Computed values

* MnPtPdNi (Pmmm): r2SCAN meta-GGA (remark: doubtful: it includes the strain energy of another functional's geometry) ΔHf -0.37 eV/atom
* BaMnInF7 (C2/c): PBE+U ΔHf -3.27 eV/atom
* WReS6 (P4/mmm, No. 123): DFT (PBE) (remark: doubtful: it includes the strain energy of another functional's geometry) ΔHf 0.14 eV/atom
* SnSiO4 (Cmmm, No. 65): DFT-LDA ΔHf -2.48 eV/atom
* Na2YAuF6 (Fm-3m, No. 225): revPBE ΔHf -2.70 eV/atom
* AlSb (Immm, No. 71): WC ΔHf 0.02 eV/atom [lab value: AlSb (F-43m): formation enthalpy -50.4 kJ/mol]
* Li3Au5 (P3m1): DFT (PBE) ΔHf -0.22 eV/atom
* AlB5As6 (Amm2, No. 38): DFT-LDA (remark: doubtful: it includes the strain energy of another functional's geometry) ΔHf 0.51 eV/atom